Calculations on Ti2(SO4)(OH)6 (C2/c, No. 15) with DFT (r2SCAN) yield a density of 2.45 g/cm³ and a cohesive energy of 4.65 eV/atom.
Calculations on the (11-20) facet of 4H polytype of indium(III) arsenide with r2SCAN+rVV10 yield an ionization energy of 5.24 eV. Experiment gives InAs (F-43m) an ionisation energy of 5.3 eV (photoemission threshold).
Calculations on LaRuAl4Si2 (P4/mmm, No. 123) with DFT (r2SCAN) yield a density of 4.60 g/cm³, an energy above competing phases of 5 meV/atom, a cohesive energy of 4.82 eV/atom and a states at Fermi level of 0.35 per eV per atom.
With DFT (r2SCAN), we obtain for the (111) facet of La2Re2O (Fd-3m, No. 227) a surface energy of 1.16 J/m².
With DFT (r2SCAN), we obtain for ZrNb3In10 (Amm2, No. 38) a volume of 22.1 Å³ per atom.
With r2SCAN+U ΔSCF, scaled to measurement, we obtain for LaAlBr6 (P-1, No. 2) an energy of Ce³⁺'s lowest 4f-5d absorption of 3.55 eV and an energy of Ce³⁺'s 5d-4f emission of 3.39 eV.
Calculations on DyLuCu2O4 (P2/m) with hybrid DFT (HSE06) (remark: 4f levels left out) yield a computed least direct gap of 3.89 eV.
With DFT (r2SCAN), we obtain for Mg3Sb2 (P-3m1) a bulk modulus of 46 GPa. Experiment gives Mg3Sb2 (P-3m1) a bulk modulus of 36.4 GPa (resonant ultrasound spectroscopy).
With hybrid DFT (HSE06), we obtain for ScP5O14 (Pnma) a computed least direct gap of 6.56 eV.
Calculations on Lu7Pt16Cu8Si (P4/mmm, No. 123) with DFT (r2SCAN) yield a volume of 15.8 Å³ per atom.
With r2SCAN+rVV10, we obtain for strontium gallium sulfide (Fddd, No. 70) a formation energy of -1.39 eV per atom.
Calculations on Ca3PI3 (I4132, No. 214) with DFT (r2SCAN) yield a bulk modulus of 24 GPa.
Calculations on K2CuCrF6 (Fm-3m, No. 225) with r2SCAN+U yield a computed band gap of 1.04 eV.
With DFT (r2SCAN), we obtain for KTi2Mo7S18 (P-6m2, No. 187) a volume of 24.6 Å³ per atom.
Calculations on Ti5TaPd8 (P4/mmm, No. 123) with DFT (r2SCAN) yield a density of 9.70 g/cm³, an energy above competing phases of 27 meV/atom, a cohesive energy of 5.14 eV/atom and a states at Fermi level of 0.83 per eV per atom.
With r2SCAN+rVV10, we obtain for FeSb8(BF4)7F36 (Pm, No. 6) a volume of 13.1 Å³ per atom.
Calculations on iridium (P-3m1, No. 164) with DFT (r2SCAN) yield a volume of 14.2 Å³ per atom. Experimentally, Ir (Fm-3m) has a volume of 14.15 Å³/atom (diffraction).
Calculations on CdSb2O6 (P321, No. 150) with an optimally tuned hybrid (PBE-based, with a spin-orbit correction) yield a computed excess of the least direct gap over the band gap, by the optimally tuned hybrid of 0.08 eV.
With DFT (r2SCAN), we obtain for the (0001) facet of Y5Sn3 (P63/mcm, No. 193) an adsorption energy of whole CH4 in r2SCAN of -0.32 eV.
Calculations on wurtzite-derived Zn3MoN4 with hybrid DFT (HSE06) yield a computed band gap of 3.28 eV.
Calculations on RbSrBiF6 (Cm) with r2SCAN+U yield a volume of 17.1 Å³ per atom.
Calculations on Tl2Rh2O7 (Fd-3m) with DFT (r2SCAN) yield a formation energy of -0.91 eV per atom.
With DFT (r2SCAN), we obtain for the (113) facet of ScSiSb (P4/nmm, No. 129) a surface energy of 0.67 J/m².
Calculations on the (112) facet of NbCoSi (Pnma, No. 62) (NSP calculation) with DFT (r2SCAN) yield a surface energy of 2.70 J/m².
With DFT (r2SCAN), we obtain for MgPtSi (P-62m, No. 189) a magnetic moment of 0.00 μB per atom.
Calculations on Zn8GaGe7N16 (P1, No. 1) with DFT (r2SCAN) yield a computed band gap of 0.00 eV.
With r2SCAN+rVV10, we obtain for K2H(CN) (R3m, No. 160) a formation energy of -0.34 eV per atom.
With DFT (r2SCAN), we obtain for Co4NbTe4 (I4/m, No. 87) a volume of 20.8 Å³ per atom.
Calculations on Be2GeTe4 (I-42m, No. 121) with hybrid DFT (HSE06) yield a computed least direct gap of 1.45 eV and a computed band gap with spin-orbit coupling of 0.30 eV.
Calculations on dysprosium oxide chloride (R-3m, No. 166) with DFT (r2SCAN) (remark: 4f moments left out) yield a magnetic moment of 0.00 μB per atom. Experiment gives DyOCl (tetragonal PbFCl-type, P4/nmm) a saturation moment per atom of 3.067 μB (single crystal, in a saturating field, along a, 2 K, magnetometry).
Calculations on Ag4BeAl2Si3O12 (P-42c, No. 112) with hybrid DFT (HSE06) yield a formation energy of -2.18 eV per atom.
With DFT (r2SCAN), we obtain for Zr5Cd4SnB8 (P3m1) a formation energy of -0.71 eV per atom.